First-principles data

Q: What does DFT (LDA) give for cubic yttrium aluminum nitride (Y3AlN) (Pm-3m)?
A: The average volume per atom is 20.5 A^3/atom.

Task: estimate the DFT-r2SCAN result for LaPt2Al2 (P4/mmm) (on the lattice of LaPt2Zn2) (remark: without LO-TO splitting).
Answer: ω_max(Γ) 358 1/cm

Q: What does rVV10 give for trigonal Mo2 S3 Se3 Ti1 (P3m1)?
A: The calculated energy gap is 0.00 eV.

Task: estimate the DFT-PBEsol result for NiAs-type magnesium sulfide.
Answer: calculated smallest valence-to-conduction band gap at the same k-point 3.506 eV

Q: What does PET-OMat-S (machine-learned potential) give for monoclinic As1 Nb3 P3 Ta1 (Cm)?
A: The G_Hill is 102.0 GPa, the E_VRH is 257.9 GPa, the highest phonon frequency at q = 0 for the cell used in the calculation is 387.4 1/cm, the energy of mixing ΔE_mix (reference states: Nb4AsP3 and Ta4AsP3, both in space group Cm) is 1.221 meV atom⁻¹, the Poisson's ratio (Voigt–Reuss–Hill average) is 0.265 and the longitudinal sound velocity v_l (polycrystalline) is 6.358 km/s.

Task: estimate the DFT-PBEsol result for VCo (P21/m).
Answer: average DOS within approximately ±0.2 eV of the Fermi level 0.981 states/eV per atom and average v_F 2.816 10⁵ m/s

Task: estimate the r2SCAN+SOC result for Ir3SnPb2 (R32).
Answer: formation enthalpy 0.08 eV atom⁻¹

Task: estimate the r2SCAN+SOC result for orthorhombic intermetallic Ta5Zr (Cmmm).
Answer: calculated energy gap 0.00 eV

Q: What does DFT (LDA) give for cubic intermetallic ZrWV2 (Fm-3m)?
A: The average DOS within approximately ±0.2 eV of the Fermi level is 1.608 states/eV per atom and the average v_F is 3.987 10⁵ m/s.

Task: estimate the DFT-PBEsol result for KAuS2 (P4/mbm).
Answer: static ε_r 9.8

Q: What does SOGGA give for monoclinic zinc cadmium tin oxide (ZnCdSn3O8) (Cm) (remark: doubtful)?
A: The ε_∞ (isotropic average) is 4.369 and the mean long-wavelength refractive index is 2.090.

Task: estimate the DFT-HSE06 result for orthorhombic sodium indium gallium hydride (Na2InGaH4) (Amm2) (+2.4% [001] uniaxial strain, lateral dimensions fixed).
Answer: calculated smallest valence-to-conduction band gap at the same k-point 1.489 eV, strain energy 1.183 meV atom⁻¹ and longitudinal stress in uniaxial tension (+) or compression (−) 0.943 GPa

Q: What does DFT (LDA) give for C11b Cr2Al (+2% axial strain in the [100] direction) (remark: without LO-TO splitting)?
A: The ω_max(Γ) is 402 1/cm.

Task: estimate the r2SCAN+D3(BJ) result for orthorhombic Al3 As2 Ga1 P2 (Amm2).
Answer: average volume per atom 21.4 A^3/atom

Task: estimate the OFR2 result for AlPS4 (I-4).
Answer: average volume per atom 22.0 A^3/atom
As measured, AlPS4 (P222) has a volume of 23.99 Å³/atom (diffraction).

Task: estimate the PET-MAD-S 1.6 (machine-learned potential) result for hexagonal zirconium gallium phosphide (Zr6Ga2P) (P-62m).
Answer: elastic modulus C44 51.78 GPa, Poisson's ratio (Voigt–Reuss–Hill average) 0.349, longitudinal sound velocity v_l (polycrystalline) 4.858 km/s, transverse sound velocity v_t of the polycrystalline aggregate 2.342 km/s and Debye temperature from elastic constants 288.2 K

Q: What does DFT-HSE06 give for Ti2InC MAX phase (-2.25% axial strain in the [0001] direction) (remark: without LO-TO splitting)?
A: The ω_max(Γ) is 653 1/cm.

Q: What does PBE0 give for tetragonal At2 Cs2 K2 O1 (I4/mmm) (remark: without LO-TO splitting)?
A: The ω_max(Γ) is 267 1/cm.

Task: estimate the AM05 result for tetragonal intermetallic CaAgCu (P4/nmm).
Answer: average DOS within approximately ±0.2 eV of the Fermi level 0.462 states/eV per atom

Task: estimate the DFT-PBEsol result for Ti3N (Cmmm) (remark: without LO-TO splitting).
Answer: ω_max(Γ) 702 1/cm

Q: What does DFT (LDA) give for Mo2TiTe6 (C2/m) (on the lattice of Zr2TiTe6)?
A: The average DOS within approximately ±0.2 eV of the Fermi level is 0.703 states/eV per atom.

Task: estimate the LAK result for hexagonal yttrium nickel germanide (YNi2Ge) (P63/mmc) (remark: doubtful: it includes the strain energy of another functional's geometry).
Answer: formation enthalpy -0.51 eV atom⁻¹

Q: What does vdW-DF3-opt1 give for WRu2Zn (Fm-3m) (at 7.5 GPa) (remark: without LO-TO splitting)?
A: The ω_max(Γ) is 255 1/cm.

Task: estimate the DFT-r2SCAN result for monoclinic As1 Ca2 O7 V1 (Cm) (-0.5% axial strain in the [100] direction).
Answer: longest V bond length in the first coordination shell 1.779 Å and average strain perpendicular to the loading direction 0.179 %